orthorhombic SiCO<sub>4</sub> (space group C222<sub>1</sub>), at 15 GPa
functional: PBE0@PBE
calculated smallest direct gap: 9.703 eV

orthorhombic SnGe<sub>2</sub>N<sub>4</sub> (space group Imma), -2% biaxial strain parallel to (001)
functional: HSE06@PBE
calculated smallest direct gap: 2.256 eV

TaNbO5 (space group Pmc21), -4.5% uniaxial strain along [100]
functional: HSE06@PBE
calculated smallest direct gap: 3.814 eV

trigonal AlGa<sub>2</sub>P<sub>3</sub> (space group P3m1), under uniaxial strain of +2% in the [0001] direction
functional: SCAN
calculated smallest direct gap: 2.343 eV

jadeite (AlNaSi<sub>2</sub>O<sub>6</sub>)
functional: DFT-PBE
calculated smallest direct gap: 5.191 eV

PX-phase TiPbO<sub>3</sub>
functional: DFT-HSE06
calculated smallest direct gap: 3.467 eV

alpha-MgSO<sub>4</sub>, -0.5% biaxial strain parallel to (001)
functional: HSE06@PBE
calculated smallest direct gap: 8.025 eV

cubic In<sub>4</sub>HgMgS<sub>8</sub> (space group F-43m)
functional: GLLB-SC
calculated smallest direct gap: 2.169 eV

monoclinic Al<sub>4</sub>PAs<sub>2</sub>Sb (space group Pm), under uniaxial strain of +1.6% in the [001] direction
functional: DFT (LDA)
calculated smallest direct gap: 0.717 eV

monoclinic Sn<sub>4</sub>S<sub>2</sub>TeSe (space group Pm)
functional: HSE06@PBE
calculated smallest direct gap: 1.053 eV

RbNbO3 (space group Pm), on the lattice of KNbO3
functional: HSE06@PBE
remark: doubtful: the cells may differ in a second way, such as a distortion that only some of them made, so their differences needn't come from the stated change
calculated smallest direct gap: 4.160 eV

orthorhombic SnGeSi<sub>2</sub>O<sub>8</sub> (space group Pmmm), +2.4% [010] uniaxial strain, lateral dimensions fixed
functional: DFT (LDA)
calculated smallest direct gap: 1.835 eV

ZnGeN2 (space group R3m), -0.8% biaxial strain in the (0001) plane
functional: PBEsol0
calculated smallest direct gap: 1.244 eV
measured: unstrained ZnGeN2 (orthorhombic, Pna21): band gap 3.3 eV

AuAlCl4 (space group C2/m), at 1 GPa
functional: DFT (LDA)
calculated smallest direct gap: 1.702 eV

tetragonal GaAlCu<sub>2</sub>S<sub>4</sub> (space group I-4)
functional: PBE0
calculated smallest direct gap: 3.095 eV

tetragonal In<sub>2</sub>PAs (space group P-4m2), at 2 GPa
functional: DFT-PBEsol
remark: doubtful: the gap is so narrow that the bands may be crossed or inverted
calculated smallest direct gap: 0.081 eV

orthorhombic SnSiO<sub>4</sub> (space group Cmmm), +1.5% biaxial strain parallel to (001)
functional: GW (G0W0 from PBE)
calculated smallest direct gap: 3.847 eV

orthorhombic InTlSeTe (space group Ima2), (010)-plane biaxial strain: +2%, cell clamped out of plane
functional: HSE06@PBE
calculated smallest direct gap: 0.909 eV

cubic SnTi<sub>2</sub>CaO<sub>6</sub> (space group Fm-3m)
functional: SCAN
calculated smallest direct gap: 1.909 eV

SrBaHf2O6 (space group P4/mmm)
functional: HSE06@PBE
calculated smallest direct gap: 5.465 eV

rhombohedral TaLi<sub>7</sub>O<sub>6</sub> (space group R3)
functional: HSEsol
calculated smallest direct gap: 6.187 eV

W3TeO12 (space group Cm), at 5 GPa
functional: DFT-PBEsol
calculated smallest direct gap: 1.071 eV

orthorhombic Ge<sub>2</sub>ZrTiO<sub>8</sub> (space group Pmm2), lattice fixed to that of Hf<sub>2</sub>ZrTiO<sub>8</sub>
functional: DFT-PBEsol
calculated smallest direct gap: 0.621 eV

cubic AgLuCs<sub>2</sub>I<sub>6</sub> (space group Fm-3m), strained +0.75% in shear between [110] and [001]
functional: HSE06@PBE
calculated smallest direct gap: 3.239 eV

trigonal Al<sub>3</sub>AsP<sub>2</sub> (space group P3m1)
functional: rSCAN
calculated smallest direct gap: 2.894 eV

SrCaSTe (space group R3m), +2% uniaxial strain along [0001]
functional: HSE06@PBE
calculated smallest direct gap: 3.089 eV

trigonal SiSe<sub>2</sub> (space group P3<sub>1</sub>21), +0.5% biaxial strain parallel to (0001)
functional: DFT-PBEsol
calculated smallest direct gap: 1.625 eV

zinc-blende SiGe (space group F-43m), +1.5% biaxial strain in the (001) plane, other dimensions held
functional: GW (G0W0 from PBE)
calculated smallest direct gap: 1.937 eV

α-quartz-type GaAsO<sub>4</sub> (space group P3<sub>1</sub>21)
functional: mBJ
calculated smallest direct gap: 5.789 eV

open-framework Si (Si24), (100)-plane biaxial strain: +3%, cell clamped out of plane
functional: GFN1-xTB (tight binding)
calculated smallest direct gap: 0.697 eV
measured: unstrained Si (Cmcm): smallest direct gap 1.39 eV (powder, optical absorption edge)

trigonal Zn<sub>3</sub>MgO<sub>4</sub> (space group P3m1), +1.6% biaxial strain parallel to (0001)
functional: HSE06@PBE
calculated smallest direct gap: 2.987 eV
measured: Mg0.25Zn0.75O (alloy, wurtzite, P63mc): band gap 3.8 eV (film, 300 K, optical absorption)

orthorhombic Hf<sub>2</sub>Al<sub>3</sub>C<sub>2</sub>N<sub>3</sub> (space group Imm2)
functional: LAK
calculated smallest direct gap: 0.755 eV